How well do first-principles methods describe Gd3Ni5Al19 (Cmcm)?

Volume
- calculated, r2SCAN: 16.11 Å³/atom
- measured: 16.41 Å³/atom (diffraction)